| Formula | Symmetry | Case | Functional | Remark | Result | observed |
|---|---|---|---|---|---|---|
| β-BeO | - | +2.4% biaxial strain parallel to (100) | PBEsol+D3(BJ) | - | theoretical lowest direct bandgap 6.975 eV | unstrained BeO (P63mc): band gap = 10.6 eV |
| Cs2KNaOI2 | Immm | +2.4% biaxial strain in the (001) plane, other dimensions held | HSE06 hybrid DFT | - | theoretical lowest direct bandgap 2.659 eV | - |
| pyrite-type ZnO₂ | - | -4.5% biaxial strain parallel to (001) | DD-r²SCANH | - | theoretical lowest direct bandgap 5.842 eV | - |
| GaAl₂BP₄ | P3m1 | +1% biaxial strain parallel to (0001) | DFT (PBEsol) | - | theoretical lowest direct bandgap 0.681 eV | - |
| PbCdTe₂ | Pmc2₁ | - | HSE06 hybrid DFT | - | theoretical lowest direct bandgap 2.141 eV | - |
| Ga₃Al₂As₃P₂ | Cm | - | HSE06 hybrid DFT | - | theoretical lowest direct bandgap 2.182 eV | - |
| NaAlGeO4 | I-4 | - | GW (G0W0@HSE06) | - | theoretical lowest direct bandgap 7.916 eV | - |
| AlP | P42/mnm | +3% biaxial strain in the (100) plane, other dimensions held | RS-DDH | - | theoretical lowest direct bandgap 2.456 eV | unstrained AlP (F-43m): smallest direct gap = 3.6 eV (298 K, at zone centre) |
| Pb2MgSSe2 | Imm2 | on the lattice of Pb2CdSSe2 | DFT (PBEsol) | - | theoretical lowest direct bandgap 1.103 eV | - |
| Na2MgTiTe4 | P2/m | - | HISS | doubtful | theoretical lowest direct bandgap 0.591 eV | - |
| LiScNiSi | F-43m | +1.2% biaxial strain in the (001) plane | rev-vdW-DF2 | - | theoretical lowest direct bandgap 1.025 eV | - |
| HfZrNiS₄ | Cm | (001) biaxial strain, ε∥ = +2%, ε⊥ = 0 | HISS | - | theoretical lowest direct bandgap 1.317 eV; elastic strain energy 8.306 meV/atom; mean in-plane stress σ∥ (positive = tensile) 3.284 GPa | - |
| MgZn₃O₄ | I4̄2m | -0.5% [100] uniaxial strain | HSE06 hybrid DFT | - | theoretical lowest direct bandgap 3.044 eV | Mg0.25Zn0.75O (alloy, wurtzite, P63mc): band gap = 3.8 eV (film, 300 K, optical absorption) |
| HgMoO₄ | C2/c | +2.4% biaxial strain parallel to (100) | r2SCAN meta-GGA | - | theoretical lowest direct bandgap 2.911 eV | - |
| In₂Al₃As₃P₂ | Imm2 | - | r²SCANh | - | theoretical lowest direct bandgap 2.080 eV | - |
| Cu₂O | Pn3̄m | under uniaxial strain of +3% in the [110] direction, other dimensions fixed | HSE06 hybrid DFT | - | theoretical lowest direct bandgap 1.969 eV | unstrained Cu2O (Pn-3m): band gap = 2.0 eV (0 K) |
| InGa2P2As | I-4m2 | at 6 GPa | HSE06 hybrid DFT | - | theoretical lowest direct bandgap 1.980 eV | - |
| Al5C3N | P63mc | -1% uniaxial strain along [11-20] | r²SCAN+D3(BJ)-ATM | - | theoretical lowest direct bandgap 1.888 eV | - |
| Ag₂CuPS₄ | I4̄ | - | DD-RSH-CAM | - | theoretical lowest direct bandgap 2.941 eV | - |
| Ba₄PbO₅ | I4 | (001) biaxial strain, ε∥ = +3%, ε⊥ = 0 | evGW0@r²SCAN | - | theoretical lowest direct bandgap 3.881 eV | - |
| ilmenite-type LiNbO₃ | R3̄ | - | HISS | - | theoretical lowest direct bandgap 6.458 eV | LiNbO3 (R3c): smallest direct gap = 4.12 eV (optical absorption) |
| NaHClBr | Cm | (100) biaxial strain, ε∥ = +1.5%, ε⊥ = 0 | r2SCAN meta-GGA | - | theoretical lowest direct bandgap 5.205 eV | - |
| Mg₂ZnO₃ | Immm | at 8 gigapascals | TASK | - | theoretical lowest direct bandgap 5.900 eV | - |
| W₂Mo₂S₇Se | P3m1 | -0.75% biaxial strain parallel to (0001) | HSE06+D3(BJ) | - | theoretical lowest direct bandgap 1.959 eV; elastic strain energy 1.992 meV/atom; mean in-plane stress σ∥ (positive = tensile) -2.542 GPa | - |
| Sr4SbPBr2 | I-4m2 | at 4 GPa | r²SCAN+SOC | - | theoretical lowest direct bandgap 1.019 eV | - |
| KTaSe2 | P-6m2 | - | PBE0-1/3 | - | theoretical lowest direct bandgap 2.251 eV | - |
| Sb2S2Te | R-3m | +0.75% biaxial strain in the (0001) plane | TASK | - | theoretical lowest direct bandgap 1.322 eV | - |
| HfSnO₄ | I4₁/amd | - | r²SCANh | - | theoretical lowest direct bandgap 4.022 eV | - |
| PbTa₂O₆ | C2/m | - | vdW-DF2 | - | theoretical lowest direct bandgap 3.450 eV | - |
| InGa₄P₂As₃ | R3m | (0001) biaxial strain, ε∥ = +2.4%, ε⊥ = 0 | r²SCANh | - | theoretical lowest direct bandgap 1.196 eV; elastic strain energy 14.69 meV/atom; mean in-plane stress σ∥ (positive = tensile) 4.088 GPa | - |
| rock salt PbTe | - | +2.25% [110] uniaxial strain | HSE06 hybrid DFT | - | theoretical lowest direct bandgap 1.192 eV | unstrained PbTe (rocksalt, Fm-3m): smallest direct gap = 0.32 eV (300 K) |
| Li₂MgSnSe₄ | I4̄ | - | HLE17 | - | theoretical lowest direct bandgap 2.260 eV | Li2MgSnSe4 (orthorhombic diamond-like, Pmn21): band gap = 2.62 eV (powder, 300 K, UV-vis-NIR diffuse reflectance) |